Measurements on Ga4SnS7 (Pc) find a = 7.269, b = 6.361, c = 12.408 Å (293 K, X-ray diffraction, on the paper's own axes). Calculations on Ga4SnS7 (Pc, no. 7) with r²SCAN+D3 yield a lattice constant a of 7.264 Å, a unit-cell edge length b of 6.358 Å, a unit cell dimension c of 12.417 Å and a crystallographic angle β of 106.55 deg. As measured, Sc5Sn3 (P63/mcm) has a = 8.35, c = 6.055 Å (diffraction). With vdW-DF-cx, we obtain for Sc5Sn3 (P6_3/mcm, no. 193) a lattice constant a of 8.360 Å and a unit cell dimension c of 6.015 Å. Experiment gives Mg3Bi2 (P-3m1) a = 4.675, c = 7.416 Å (α (low-temperature), La2O3 type). Calculations on trigonal Mg3Bi2 with revTPSS yield a lattice constant a of 4.674 Å and a unit cell dimension c of 7.346 Å. When BaS (Fm-3m) is measured, a = 6.35 Å (rock salt, 298 K). With BLYP, we obtain for rock-salt BaS (Fm-3m) a lattice constant a of 6.536 Å.